Calculated properties

At the r²SCAN+rVV10 level, La4Bi2SeS (Imma) shows a permittivity at 633 nm (ε1) of 6.5 and a permittivity at 633 nm (ε2) of 5.9.

According to r2SCAN, CuZn7 (Fm-3m) has a permittivity at 633 nm (ε1) of -37 and a permittivity at 633 nm (ε2) of 15.

According to r2SCAN, Ti6WIn (R-3m) has a mean Bader charge (Ti) of 0.74 e, a mean Bader charge (W) of -2.73 e and a mean Bader charge (In) of -1.70 e.

At the r2SCAN level, tetragonal Fe3B (I-4) shows a bulk modulus of 190 GPa.

According to r2SCAN, CaPd14Bi (P4/mmm) has an interband ε2 (0.5 eV) of 115, an interband ε2 (0.75 eV) of 68, an interband ε2 (1 eV) of 49, an interband ε2 (1.25 eV) of 37, an interband ε2 (1.5 eV) of 28 and an interband ε2 (2 eV) of 18.

According to r2SCAN, Mg5Ag4Al4 (I4/m) has an absorption of a small sphere in water (400 to 700 nm) of 8.8 μm²/μm³ and an absorption of a small sphere in water (700 to 1350 nm) of 2.1 μm²/μm³.

According to HSE06, GaAlBi2 (R3m) has a theoretical band gap of 0.0 eV.

At the r2SCAN level, La5Pd2Al (I4/mcm) shows a plasma frequency of 1.68 eV, a rms Fermi velocity of 2.30 ×10⁵ m/s, a resistivity times mean free path of 44.8 ×10⁻¹⁶ Ω m², a lowest plasma frequency of 1.55 eV, a highest plasma frequency of 1.74 eV and a resistivity times mean free path along best axis of 43.3 ×10⁻¹⁶ Ω m².

At the r²SCAN+rVV10 shifted to the HSE06 gap level, NaTlCaCl6 (P-31c) shows an onset of direct absorption at 1 per μm of 3.69 eV, a theoretical onset above band gap of 0.03 eV, an onset of direct absorption at 10 per μm of 3.92 eV, a direct absorption at 589 nm of 0.00 per μm and an efficiency of an ideal solar cell 0.5 μm thick by direct absorption of 0.6 %.

At the r2SCAN level, IrPd2Sn4 (R-3m) shows a states at the Fermi level of 0.33 per eV per atom.

At the r2SCAN level, Y7Mg2Co2 (Imm2) shows a shear modulus of 18.7 GPa, a Young's modulus of 49.1 GPa, a Poisson ratio of 0.31, a density of 4.34 g/cm³, a hydrostatic bulk modulus of 43.6 GPa and a universal anisotropy index of 0.15.

According to r²SCAN+rVV10, C4H4CuO6 (P2_12_12) has a magnetisation of 0.091 T.

At the r2SCAN level, ReP4 (Pbca) shows a formation energy of -0.4 eV per atom.

Experimentally, Bi12SiO20 (I23) has a refractive index of 2.54 and an electronic permittivity of 5.7 (long-wavelength limit of the refractive index squared). At the r²SCAN shifted to the HSE06 gap level, Bi12SiO20 (I23) shows a refractive index at long wavelengths of 2.31, an electronic permittivity of 5.36, a refractive index at 589 nm of 2.41, a Abbe number of 19, an onset of direct absorption at 1 per μm of 3.94 eV and a theoretical onset above band gap of 0.33 eV.

At the r2SCAN level, V12Ge3As (Pmmm) shows a field gradient Vzz (As) of -0.40 ×10²¹ V/m², a field gradient's asymmetry (As) of 0.63, a quadrupole coupling size (As) of 2.98 MHz and a highest NQR line (As) of 1.58 MHz.

According to HSE06, PmGdV2O8 (I-4m2) (remark: 4f levels left out) has a theoretical band gap of 4.5 eV.

According to r2SCAN, YCo4Sn2Ge4 (I-42m) has an interband ε2 (0.5 eV) of 37, an interband ε2 (0.75 eV) of 15, an interband ε2 (1 eV) of 9.8, an interband ε2 (1.25 eV) of 10, an interband ε2 (1.5 eV) of 18 and an interband ε2 (2 eV) of 25.

At the r2SCAN level, Hf3ZrPt4 (Pm) shows a states at Fermi level with spin-orbit coupling of 0.54 per eV per atom and a cohesive energy with spin-orbit coupling of 6.73 eV/atom.

At the r2SCAN level, La3AgIn3Ge2 (P-62m) shows a quadrupole coupling size (Ge) of 63.4 MHz and a highest NQR line (Ge) of 10.6 MHz.

According to HSE06, Cs2KU2O7 (Cmcm) has a sizes of the largest moments within atomic spheres (U) of 0.82 μB.

At the r2SCAN level, LaAgGa2Al4 (P4/mmm) shows an interband ε2 (3 eV) of 26 and an interband ε2 (5 eV) of 6.9.

At the r2SCAN level, Ca2NiZn7 (P-4m2) shows an electrons per atom (filled shells, Ni 3d) of 9.1, a band centre from the Fermi level (filled shells, Ni 3d) of -1.47 eV, an electrons per atom (filled shells, Zn 3d) of 10 and a band centre from the Fermi level (filled shells, Zn 3d) of -7.49 eV.

At the r²SCAN+rVV10 level, LiTl2SnBr5 (Cmc21) shows an electrons per atom (filled shells, Br 4p) of 5.4 and a band centre from the valence band top (filled shells, Br 4p) of -2.02 eV.

According to r2SCAN, TiCu6Be6 (Immm) has a colour CIELAB (L*) of 83, a colour CIELAB (a*) of 0.00, a colour CIELAB (b*) of 9 and a colour CIELAB (C*) of 9.